Crystal & Symmetry & Case & Functional & Remark & Atomic volume [Å³/atom] & experiment \\
\hline
rock-salt NaCl & Fm-3m & - & PET-OMat-S (machine-learned potential) & - & 23.1 & volume = 22.42 Å³/atom (295 K, diffraction) \\
Mo$_{2}$Zr Laves phase & - & +2.4% biaxial strain in the (001) plane & PBEsol & - & 18.1 & unstrained Mo2Zr (Fd-3m): volume = 17.92 Å³/atom (diffraction) \\
D022 Al$_{3}$Ti & - & +0.75% biaxial strain in the (001) plane & EAM (force field) & doubtful: it relaxed to a cell whose proportions differ from the given one's by over 8% & 16.8 & - \\
hexagonal yttrium telluride (YTe) & P$\bar{6}$m2 & - & PBEsol & - & 28.3 & YTe (Fm-3m): volume = 28.30 Å³/atom (diffraction) \\
D022 Al$_{3}$Ta & - & - & vdW-DF-C09 & - & 15.8 & volume = 15.75 Å³/atom (293 K, diffraction) \\
Heusler ZrCu2Al & Fm-3m & - & PBEsol & - & 14.7 & - \\
TiGeO4 & Cmmm & - & rigid-ion Morse (force field) & - & 9.9 & - \\
wurtzite AlN & - & +0.75% uniaxial strain along [11-20] & PBE+D3 & - & 10.5 & unstrained AlN (P63mc): volume = 10.43 Å³/atom (diffraction) \\